First-principles data

crystal  symmetry  case  functional  result  experimental value
RuAu4  No. 166  -  SevenNet-0 (machine-learned potential)  lowest optical phonon frequency at Γ (imaginary shown as negative) 20.00 cm⁻¹  -
FeCo2Ni  No. 123  -  EAM (force field)  lowest optical phonon frequency at Γ (imaginary shown as negative) 202.2 cm⁻¹  -
BaCuSnS4  I4mm  -  SevenNet-l3i5 (machine-learned potential)  lowest optical phonon frequency at Γ (imaginary shown as negative) -57.45 cm⁻¹  -
2H-WSe2  P63/mmc  +3.6% biaxial strain in the (0001) plane  PET-OMat-S+D3(BJ) (machine-learned potential)  lowest optical phonon frequency at Γ (imaginary shown as negative) 20.40 cm⁻¹  -
Th3Al2  No. 127  (001) in-plane biaxial strain of +3%, no out-of-plane cell relaxation  DFT-r2SCAN  lowest optical phonon frequency at Γ (imaginary shown as negative) 40.96 cm⁻¹  -
B32 LiIn  -  -  DFT-PBEsol  lowest optical phonon frequency at Γ (imaginary shown as negative) 131.7 cm⁻¹  -
ZrHfO4  No. 115  (001) in-plane biaxial strain of +2%, no out-of-plane cell relaxation  DFT-PBE  lowest optical phonon frequency at Γ (imaginary shown as negative) -53.42 cm⁻¹  -
MgZnTe2  No. 115  under biaxial strain of +3% in the (001) plane  DFT-PBEsol  lowest optical phonon frequency at Γ (imaginary shown as negative) 56.11 cm⁻¹  -
Fe3Pd4Pt  I4/mmm  -  EAM (force field)  lowest optical phonon frequency at Γ (imaginary shown as negative) 103.4 cm⁻¹  -
BeTeO4  No. 82  -  DFT-PBEsol  lowest optical phonon frequency at Γ (imaginary shown as negative) 154.1 cm⁻¹; ε∞ (isotropic average) 3.170; long-wavelength refractive index n∞ averaged over polarisation directions 1.780; birefringence Δn (ne − no) 0.057  -
SnSiO4  No. 109  -  MACE-MPA-0+D3(BJ) (machine-learned potential)  lowest optical phonon frequency at Γ (imaginary shown as negative) 121.1 cm⁻¹  -
Li2TiMoO6  R3  -  DFT-PBE  lowest optical phonon frequency at Γ (imaginary shown as negative) 153.1 cm⁻¹; ε∞ (isotropic average) 5.767; long-wavelength refractive index n∞ averaged over polarisation directions 2.401; birefringence Δn (ne − no) -0.124  -
antiperovskite Ca3NSb  -  -  MACE-MPA-0 (machine-learned potential)  lowest optical phonon frequency at Γ (imaginary shown as negative) 112.9 cm⁻¹  -
α-quartz silica  No. 154  under biaxial strain of -1% in the (0001) plane  DFT-PBE  lowest optical phonon frequency at Γ (imaginary shown as negative) 116.2 cm⁻¹; ε∞ (isotropic average) 2.442; long-wavelength refractive index n∞ averaged over polarisation directions 1.563; birefringence Δn (ne − no) 0.013  unstrained SiO2 (quartz, P3121): refractive index = 1.553 (at 589.3 nm, 293 K), size of the birefringence = 0.009 (approximate value); unstrained SiO2 (α-quartz, P3121): electronic permittivity = 2.4
FeNi4S8  No. 166  -  PET-OMat-S (machine-learned potential)  lowest optical phonon frequency at Γ (imaginary shown as negative) 69.37 cm⁻¹  -
orthorhombic perovskite barium titanate  -  -  DFT-PBEsol  lowest optical phonon frequency at Γ (imaginary shown as negative) -73.15 cm⁻¹; ε∞ (isotropic average) 6.145; long-wavelength refractive index n∞ averaged over polarisation directions 2.479  refractive index = 2.395 (orthorhombic, at 589 nm, least principal value); BaTiO3 (tetragonal perovskite, P4mm): electronic permittivity = 5.3 (single crystal, ellipsometry)
Pb2SeTe  No. 123  -  MACE-MPA-0 (machine-learned potential)  lowest optical phonon frequency at Γ (imaginary shown as negative) -52.31 cm⁻¹  -
NiAs-type manganese selenide  -  under biaxial strain of +3% in the (0001) plane  DFT-PBE  lowest optical phonon frequency at Γ (imaginary shown as negative) 64.82 cm⁻¹  -
Th2SbN2  No. 139  -  CHGNet 0.3.0 (machine-learned potential)  lowest optical phonon frequency at Γ (imaginary shown as negative) 57.95 cm⁻¹  -
NiTa2  No. 225  -  SevenNet-l3i5 (machine-learned potential)  lowest optical phonon frequency at Γ (imaginary shown as negative) 138.8 cm⁻¹  -
Ga2AlAs3  No. 44  under biaxial strain of +1.6% in the (001) plane  DFT-PBEsol  lowest optical phonon frequency at Γ (imaginary shown as negative) 75.82 cm⁻¹  -
HfZr3O8  No. 3  -  MACE-MPA-0 (machine-learned potential)  lowest optical phonon frequency at Γ (imaginary shown as negative) 110.5 cm⁻¹  -
Li2MnCoP2  P-4m2  -  PET-OMat-S (machine-learned potential)  lowest optical phonon frequency at Γ (imaginary shown as negative) 221.5 cm⁻¹  -
Ge3Si5  No. 38  under biaxial strain of +4.5% in the (001) plane  Tersoff (force field)  lowest optical phonon frequency at Γ (imaginary shown as negative) 121.1 cm⁻¹  -